First-principles data

1. BaLaNO (Pca21): r²SCAN+D3(BJ) (remark: doubtful: it relaxed to a cell whose proportions differ from the given one's by over 8%) volume 23 Å^3/atom
2. Sr₂Ni₆Sn (C2/m): r²SCAN+rVV10 volume 16 Å^3/atom
3. δ-Al₃Ni₂ (P3̄m1): PET-OMat-S (machine-learned potential) volume 14 Å^3/atom
4. TaNi4Ga (C2/m): MACE-MPA-0 (machine-learned potential) volume 12 Å^3/atom
5. Pb₆S₂Te₃Se (Cm): r2SCAN volume 31 Å^3/atom
6. AgInTe₂ (Pna2₁): r²SCAN+D3(BJ)-ATM volume 34 Å^3/atom; vs expt.: AgInTe2 (I-42d): volume 33.02 Å³/atom (diffraction)
7. NaAgGa₂Te₄ (I4̄): r2SCAN volume 32 Å^3/atom
8. RbAlPH (P63mc): HSE06 volume 22 Å^3/atom
9. MgB2C2 (Pnnm): PBEsol volume 9 Å^3/atom
10. ZrSnPtS6 (Cm): r²SCAN+rVV10 volume 21 Å^3/atom
11. Ca2Zn2SO3 (Pmm2): PBEsol volume 14 Å^3/atom
12. InAlGaAs₂Sb (P1): PBEsol (remark: doubtful: it relaxed to a cell whose proportions differ from the given one's by over 8%) volume 26 Å^3/atom